Zn2GeSiN4 in Pc by PBE0@PBE -> calculated widest band gap in the vicinity of the Fermi level 4.629 eV, calculated energy gap between occupied and unoccupied states 4.629 eV
Mo3WTe8 in Imm2 by HSE03 (remark: doubtful: the step to a band edge, which was taken from another method's bands, may not hold here) -> calculated widest band gap in the vicinity of the Fermi level 1.023 eV, calculated energy gap between occupied and unoccupied states 1.023 eV
chalcopyrite BeSiN2 in I-42d, neutral H interstitial, 32-atom cell by mBJ -> calculated widest band gap in the vicinity of the Fermi level 3.959 eV, calculated energy gap between occupied and unoccupied states 0.000 eV
hexagonal ZnSe, at a (0001) biaxial strain of +0.75% by HSE06 -> calculated widest band gap in the vicinity of the Fermi level 2.628 eV, calculated energy gap between occupied and unoccupied states 2.628 eV [expt.: unstrained ZnSe (wurtzite, P63mc): band gap 2.8 eV (300 K, direct)]
GaAl2N3 in P3m1 by PBE -> calculated widest band gap in the vicinity of the Fermi level 3.087 eV, calculated energy gap between occupied and unoccupied states 3.087 eV [expt.: GaAl2N3 (alloy, P63mc): band gap 4.87 eV (film, optical transmittance and reflectance)]
MoSe2, P atom occupying a Se lattice site in a sheet, 12.5% P-doped by r2SCAN (remark: doubtful) -> calculated widest band gap in the vicinity of the Fermi level 1.002 eV
BiSbTe3, sheet by HSE06 -> calculated widest band gap in the vicinity of the Fermi level 1.145 eV, calculated energy gap between occupied and unoccupied states 1.145 eV
Si2CO6 in C2 by HSE06@PBE -> calculated widest band gap in the vicinity of the Fermi level 8.273 eV, calculated energy gap between occupied and unoccupied states 8.273 eV
W2SSe3 in P3m1 by HSE06 -> calculated widest band gap in the vicinity of the Fermi level 1.356 eV, calculated energy gap between occupied and unoccupied states 1.356 eV
Sn2S3Se in Ima2 by PBE+D3 -> calculated widest band gap in the vicinity of the Fermi level 0.740 eV, calculated energy gap between occupied and unoccupied states 0.740 eV
VInC2 in R3m, P atom occupying a C lattice site (next to 1 In and 3 V), 7.14% P-doped by r2SCAN (remark: doubtful: the moment doesn't fit the electron count, so bands are partly filled on this k-mesh) -> calculated widest band gap in the vicinity of the Fermi level 0.655 eV, calculated energy gap between occupied and unoccupied states 0.000 eV
TeSe in C2, Br atom occupying a Te lattice site (site 2 of 2), 16.7% Br-doped by r2SCAN -> calculated widest band gap in the vicinity of the Fermi level 0.328 eV, calculated energy gap between occupied and unoccupied states 0.000 eV [expt.: undoped Se0.5Te0.5 (alloy, P3121): optical gap 0.75 eV (approximate, nominal composition, optical absorption)]
enargite-type Cu3PS4, neutral interstitial H atom, supercell of 32 atoms by HSEsol (remark: doubtful: the run may have ended in a false, metastable or unconverged electronic or spin state) -> calculated widest band gap in the vicinity of the Fermi level 0.896 eV, calculated energy gap between occupied and unoccupied states 0.000 eV, net spin magnetisation per cell 0.253 Bohr magnetons, maximum spin magnetic moment on a single atom 0.039 Bohr magnetons
cubic K2SiF6 in Fm-3m, neutral H interstitial, 36-atom cell by LDA (remark: doubtful) -> calculated widest band gap in the vicinity of the Fermi level 3.931 eV [expt.: undoped K2SiF6 (Fm-3m): optical gap 9.6 eV (powder, 7.3 K, exciton peak in synchrotron VUV luminescence excitation spectrum)]
TiZrHf2O8 in I-42m, neutral vacancy on the O sublattice (3-fold site), supercell of 24 atoms by HSEsol -> calculated widest band gap in the vicinity of the Fermi level 2.971 eV, calculated energy gap between occupied and unoccupied states 1.381 eV
MnP2GeSe6, neutral vacancy on the Se sublattice in a sheet, supercell of 30 atoms by PBE -> calculated widest band gap in the vicinity of the Fermi level 0.437 eV, calculated energy gap between occupied and unoccupied states 0.437 eV